Q: What does r2SCAN meta-GGA give for MgCd (space group #221)?
A: The calculated band gap is 0.00 eV.

Q: What does G0W0 with spin-orbit coupling give for Tl2BiF5 (space group #42)?
A: The calculated band gap is 5.67 eV.

Task: estimate the HSE06 hybrid DFT result for Pb5Ti6O15(SeO3)2 (space group R-3m).
Answer: calculated band gap 2.96 eV

Q: What does DD-r2SCANH with spin-orbit coupling give for caesium dichloroiodide (space group #166)?
A: The calculated band gap is 4.42 eV.

Task: estimate the HSE06 hybrid DFT result for SiPCl (space group #164).
Answer: calculated band gap 3.06 eV

Task: estimate the r2SCAN meta-GGA result for LiPtH2 (space group #123).
Answer: calculated band gap 0.00 eV

Q: What does HSE06 hybrid DFT give for Na5As2H (space group Cmc21)?
A: The calculated band gap is 1.02 eV.

Task: estimate the DFT (PBEsol) result for SrCu2As2 (space group #139).
Answer: calculated band gap 0.00 eV
As measured, it has a band gap of 0 eV (metallic, no gap).

Task: estimate the r2SCAN+U result for NiAs2O6 (space group P-31m).
Answer: calculated band gap 3.41 eV

Q: What does r2SCAN meta-GGA give for AcPdAu (space group #194)?
A: The calculated band gap is 0.00 eV.

Task: estimate the DD-r2SCANH with spin-orbit coupling result for YCuTe2 (space group #156).
Answer: calculated band gap 0.89 eV
In experiments on YCuTe2 (low-temperature trigonal, P-3m1), the band gap is 0.6 eV (ceramic).

Task: estimate the r2SCAN meta-GGA result for SrCuBi (space group #194).
Answer: calculated band gap 0.00 eV